Q: What does GGA-PBEsol give for hexagonal MoTa5N6 in P-6, No. 174 (remark: doubtful)?
A: The density of states N(E) averaged over approximately EF ± 0.4 eV is 0.298 states/eV per atom.

Task: estimate the PET-OMat-S (machine-learned potential) result for trigonal Zn2NaKP2 in P-3m1, No. 164.
Answer: Voigt–Reuss–Hill shear modulus 27.60 GPa, Hill-averaged Young's modulus 66.70 GPa, C11 123.7 GPa, C12 35.80 GPa, C13 5.26 GPa and C33 49.38 GPa

Q: What does PBEsol+U give for MgZnO2 in I41/amd?
A: The calculated minimum vertical band gap is 3.865 eV.
Experimentally, MgZnO2 (alloy, P63mc) has a band gap of 4.5 eV (film).

Task: estimate the LDA result for monoclinic WCaBa2O6 in C2/m, No. 12 (uniaxial [001] strain of +2%).
Answer: strain energy per atom 2.920 meV atom⁻¹ and σ_uniaxial (tensile > 0) 3.440 GPa

Q: What does PET-OMAD-S (machine-learned potential) give for chalcopyrite ZnGeAs2 in I-42d (+3.6% biaxial strain in the (001) plane) (remark: without LO-TO splitting)?
A: The ω_max(Γ) is 256 cm⁻¹.
Experimentally, unstrained ZnGeAs2 (I-42d) has a highest zone-centre phonon of 276 cm⁻¹ (room-temperature micro-Raman).

Task: estimate the EAM (force field) result for AgAu in Pmma (remark: without LO-TO splitting).
Answer: ω_max(Γ) 156 cm⁻¹

Task: estimate the SG4 result for monoclinic VTa2CN2 in Cm, No. 8 (using the Ta2NbCN2 cell parameters).
Answer: density of states N(E) averaged over approximately EF ± 0.2 eV 0.593 states/eV per atom

Task: estimate the rev-vdW-DF2 result for Na2Cu2ZrSe4 in C2/m (on the lattice of Na2Cu2ZrS4).
Answer: calculated VBM–CBM gap 0.00 eV